{"compound": "PdAs", "space_group": "Cmc21", "method": "DFT-PBEsol", "D_calc [g cm⁻³]": 8.883, "nearest-neighbor distance averaged over all atoms [Å]": 2.487, "lattice parameter a [Å]": 11.46, "cell parameter along the b axis [Å]": 6.426, "c-axis length [Å]": 5.523, "mean distance d_avg of the 8 nearest atoms from the Pd site [Å]": 2.671}
{"compound": "W2CuNiAl8", "space_group": "P4/mmm, #123", "method": "DFT-PBEsol", "D_calc [g cm⁻³]": 5.641, "nearest-neighbor distance averaged over all atoms [Å]": 2.550, "lattice parameter a [Å]": 6.142, "c-axis length [Å]": 5.506, "mean distance d_avg of the 10 nearest atoms from the W site [Å]": 2.608}
{"compound": "W2AlN3", "space_group": "P3m1, #156", "method": "DFT-PBE", "D_calc [g cm⁻³]": 10.51, "nearest-neighbor distance averaged over all atoms [Å]": 1.927, "lattice parameter a [Å]": 2.979, "c-axis length [Å]": 17.96, "mean distance d_avg of the 4 nearest atoms from the Al site [Å]": 1.853}
{"compound": "CaLuNH2", "space_group": "P-6m2", "method": "PBE+D3(BJ)", "D_calc [g cm⁻³]": 3.866, "nearest-neighbor distance averaged over all atoms [Å]": 2.223, "lattice parameter a [Å]": 3.627, "c-axis length [Å]": 8.710, "mean distance d_avg of the 3 nearest atoms from the Lu site [Å]": 2.094}
{"compound": "ordered SnSe0.5Te1.5", "space_group": "P3m1, #156", "method": "PBE+D3(BJ)", "D_calc [g cm⁻³]": 6.572, "nearest-neighbor distance averaged over all atoms [Å]": 2.970, "lattice parameter a [Å]": 4.036, "c-axis length [Å]": 12.53, "mean distance d_avg of the 6 nearest atoms from the Sn site [Å]": 3.036}
{"compound": "ordered Sn0.125Ge0.625Si0.25", "space_group": "P3m1, #156", "system": "P3m1 chemical order, 10% hetero-pairs", "method": "DFT-r2SCAN", "D_calc [g cm⁻³]": 4.766, "nearest-neighbor distance averaged over all atoms [Å]": 2.453, "lattice parameter a [Å]": 4.034, "c-axis length [Å]": 26.60}
{"compound": "Cu3Au-type Pt3In", "method": "DFT-PBE", "D_calc [g cm⁻³]": 17.51, "nearest-neighbor distance averaged over all atoms [Å]": 2.863, "lattice parameter a [Å]": 4.049, "mean distance d_avg of the 12 nearest atoms from the Pt site [Å]": 2.863, "measured": "density 18.33 g/cm³ (yixunite), a = 3.988 Å (diffraction)"}
{"compound": "Al4PAs2Sb", "space_group": "I-42m", "method": "DFT-PBEsol", "D_calc [g cm⁻³]": 3.596, "nearest-neighbor distance averaged over all atoms [Å]": 2.435, "lattice parameter a [Å]": 5.753, "c-axis length [Å]": 11.45, "mean distance d_avg of the 4 nearest atoms from the Al site [Å]": 2.491}